Computed values

Within LAK, MgMoSe4 (P2/c, monoclinic) (remark: doubtful: it includes the strain energy of another functional's geometry) is found to have an enthalpy of formation of -0.47 eV atom⁻¹. Ag2CdGeS4 (I-42m, tetragonal) was studied in LDA, where its enthalpy of formation equals -0.39 eV atom⁻¹. Within r2SCAN, Lu2Si2O7 (C2/m) (-3% biaxial strain in the (100) plane) is found to have a computed minimum direct energy gap of 5.192 eV. In experiments on unstrained Lu2Si2O7 (C2/m), the optical gap is 7.15 eV (10 K, exciton peak in synchrotron VUV luminescence excitation). Within PBEsol, BeHg3S4 (I-42m, tetragonal) is found to have an elastic-constant Debye temperature TD of 216.9 K. NbTiMo4 (Cmm2, orthorhombic) was studied in r2SCAN, where its electrical resistivity at 300 K equals 13.6 μΩ·cm. Ti2RuAl5 (Cmmm, orthorhombic) was studied in optB88-vdW, where its cell volume per atom equals 15.2 Å³ per atom. Within PET-MAD-S 1.6 (machine-learned potential), CaSc2PdPt (Cmcm) is found to have a lowest ω_opt(Γ) (< 0 if imaginary) of 46.45 1/cm. Nb2Pd (Fmmm, orthorhombic) was studied in r2SCAN (remark: without LO-TO splitting), where its maximum zone-center phonon frequency (no LO-TO splitting) equals 230 1/cm. Within PET-OMAD-S (machine-learned potential), CuZn2GaS4 (I-4) is found to have a lowest ω_opt(Γ) (< 0 if imaginary) of 85.76 1/cm. Within r2SCAN, Ba2TlO3Br (P4/nmm, tetragonal) (remark: without LO-TO splitting) is found to have a maximum zone-center phonon frequency (no LO-TO splitting) of 545 1/cm. Li2NaTaS4 (P-42m, tetragonal) (+3% biaxial strain in the (001) plane) was studied in r2SCAN, where its lattice strain perpendicular to the (001) planes equals -0.313 %. Within r²SCAN+SOC, La2PdCuGe2 (P-6m2, hexagonal) is found to have a cell volume per atom of 22.7 Å³ per atom. Within HSE06+D3, PbBrI (R-3m, rhombohedral) (-1% biaxial strain in the (0001) plane) is found to have an a of 4.494 Å, a unit cell dimension c of 41.39 Å, a density of 5.697 g cm⁻³, a mean distance to the closest neighbouring atom of 3.139 Å, a min. I–1NN distance of 3.223 Å and a maximum distance from I to its first-shell neighbors of 3.223 Å. CsRbLiSb (P21/m, monoclinic) was studied in PBEsol, where its elastic-constant Debye temperature TD equals 129.3 K. Within HSE06, TaTi5C3 (P31m, trigonal) is found to have an enthalpy of formation of -0.75 eV atom⁻¹. CsNaHgF6 (P312, trigonal) was studied in SevenNet-0 (machine-learned potential), where its cell volume per atom equals 22.3 Å³ per atom. magnesium metavanadate (C2/m, monoclinic) (+1.6% biaxial strain in the (001) plane) was studied in r2SCAN (remark: doubtful: this method may have relaxed the cell to another structure than the given one), where its static dielectric constant κ equals 11.8. In2Ga2NSb3 (P3m1) was studied in AM05, where its mean density of states in a window of roughly ±0.2 eV centred on EF equals 0.288 states/eV per atom. Within PET-OMAD-S (machine-learned potential), Cu2CdSnS2Se2 (C2, monoclinic) (+0.75% biaxial strain in the (001) plane) is found to have a lowest ω_opt(Γ) (< 0 if imaginary) of 51.39 1/cm. HfV3N4 (I4/mmm) was studied in r²SCAN+D3(BJ), where its cell volume per atom equals 9.4 Å³ per atom. Within r2SCAN, Sc6Sb2PS3 (C2/m) is found to have a mean density of states in a window of roughly ±0.4 eV centred on EF of 0.413 states/eV per atom. Ta2CuAl (I4/mmm) was studied in HSE06, where its mean density of states in a window of roughly ±0.2 eV centred on EF equals 0.331 states/eV per atom, its average vF equals 6.341 10⁵ m/s, its Voigt–Reuss–Hill shear modulus equals 73.76 GPa, its polycrystalline Young's modulus (Hill) equals 193.9 GPa, its elastic stiffness c11 equals 223.2 GPa and its elastic stiffness c12 equals 184.4 GPa. AgInSn2 (P4/mmm, tetragonal) was studied in HSE06, where its cell volume per atom equals 24.7 Å³ per atom. Within r2SCAN, tetragonal perovskite potassium metaniobate (-1% uniaxial strain along [001]) (remark: without LO-TO splitting) is found to have a maximum zone-center phonon frequency (no LO-TO splitting) of 601 1/cm. Experiment gives unstrained KNbO3 (orthorhombic perovskite, Amm2) a highest zone-centre phonon of 601 cm⁻¹ (ceramic, Raman). Within HSE06, LaRu (P63/mmc, hexagonal) is found to have an elastic stiffness c33 of 235.8 GPa, an elastic stiffness c44 of 17.87 GPa, a Poisson's ratio νH in the Hill approximation of 0.369, a longitudinal wave speed cL in a polycrystal of 4.017 km s⁻¹, a polycrystalline shear wave velocity of 1.830 km s⁻¹ and an elastic-constant Debye temperature TD of 209.1 K. Within MACE-MPA-0 (machine-learned potential), Cu5Sn (P2/m, monoclinic) is found to have a cell volume per atom of 13.6 Å³ per atom. Ba2TiSnO6 (Fm-3m, cubic) (at 1.5 GPa) was studied in WC, where its computed electronic band gap equals 2.95 eV. YMn2Hg (R3m, rhombohedral) was studied in PBEsol (remark: doubtful), where its total magnetic moment per atom equals 0.05 μ_B/atom. Ca5Cu (P4/mmm, tetragonal) was studied in HSE06, where its computed electronic band gap equals 0.00 eV. Hf2TiS4Se2 (P3m1, trigonal) was studied in SevenNet-l3i5+D3(BJ) (machine-learned potential), where its elastic stiffness c44 equals 16.09 GPa and its Poisson's ratio νH in the Hill approximation equals 0.239. Hf2WAl3 (R-3m, rhombohedral) was studied in PBEsol, where its lowest ω_opt(Γ) (< 0 if imaginary) equals 97.83 1/cm. Y2Sc4In2PN (I4/mmm, tetragonal) was studied in r²SCAN+D3(BJ)-ATM, where its cell volume per atom equals 21.8 Å³ per atom.